Simulation summary

compound  space group  system  theory  remark  result  measured
MgZn3Te4  I-42m  +0.8% uniaxial strain along [110]  PBEsol  -  energy relative to the unstrained structure 0.285 meV per atom; uniaxial tensile stress (negative in compression) 0.426 GPa  -
tetragonal ordered SrHf0.5Ti0.5O3  P4/mmm  -2% uniaxial deformation along [100]  SevenNet-0 (machine-learned potential)  -  energy relative to the unstrained structure 4.052 meV per atom; uniaxial tensile stress (negative in compression) -4.905 GPa  -
hexagonal ordered InGa0.5Al0.5O3  P-6m2  biaxially strained by +1% in the (0001) plane  PBE+D3  -  calculated band gap 1.6 eV  -
2H-WS2  P63/mmc  -  r2SCAN+rVV10  -  atomic volume 18 Å³/atom  volume 17.68 Å³/atom (diffraction)
trigonal Li3CuCr2F12  P-3  -  PBE+U  -  magnetic moment per atom 0.2 Bohr magnetons per atom  -
rock-salt SnSe  -  -  PBE  -  atomic volume 28 Å³/atom  volume 27.27 Å³/atom (diffraction)
orthorhombic MgSiN2  Pna21  +3% uniaxial deformation along [100]  PBEsol  -  unit-cell edge length a 5.435 Å; lattice parameter b 6.389 Å; lattice parameter c 4.979 Å; ρ_calc 3.089 g/cm3; mean NN distance 1.830 Å; minimum distance from N to its nearest neighbors 1.738 Å  MgSiN2 (Pna21): a = 5.272, b = 6.473, c = 4.986 Å (300 K, time-of-flight neutron powder diffraction, on the paper's own axes); unstrained MgSiN2 (Pna21): density 3140 kg/m³ (ceramic, 300 K)
hexagonal TaPbSe2  P-6m2  -2% uniaxial deformation along [11-20]  r²SCAN  without LO-TO splitting  maximum zone-center phonon frequency (no LO-TO splitting) 280 cm^-1  -
CrN  P63/mmc  -  PBE  doubtful  ρ_calc 6.752 g/cm3; mean NN distance 2.020 Å; unit-cell edge length a 2.701 Å; lattice parameter c 5.138 Å; avg. NN distance at the Cr site (6 neighbors) 2.020 Å  CrN (NaCl type, Fm-3m): density 6.1 g/cm³ (X-ray density, X-ray powder diffraction)
cubic ordered Cd0.5Zn0.5Sc2O4  F-43m  -  SevenNet-l3i5 (machine-learned potential)  -  heat of formation -2.9 eV/atom  -
TaVN2  Pmm2  -  LAK  -  mean density of states in a window of roughly ±0.2 eV centred on E_F 0.058 states/eV per atom  -
trigonal Pb2Si3C3Sn2  P3m1  -  rev-vdW-DF2  -  heat of formation 0.4 eV/atom  -
SrGeO3  R32  -  PBE  -  calculated minimum direct band gap 1.573 eV  SrGeO3 (cubic perovskite, Pm-3m): smallest direct gap 3.5 eV
tetragonal GeO2  -  (001) biaxial strain, ε_∥ = +2%, ε_⊥ = 0  LDA  -  calculated band gap 1.1 eV  unstrained GeO2 (rutile, P42/mnm): band gap 4.68 eV
trigonal Ge3Si2C  P3m1  -  AM05  -  heat of formation 0.4 eV/atom  -
triclinic Sr2Fe7F18  P-1  -  PBE+U  -  magnetic moment per atom 0.1 Bohr magnetons per atom  -